formula  symmetry  experimental value  functional  volume [Å³/atom]
Pa2Ru2Sn  I4_1/amd  -  DFT (r2SCAN)  21.7
Co3O4  Fd-3m  volume 9.43 Å³/atom (296 K, diffraction)  DFT (r2SCAN)  9.3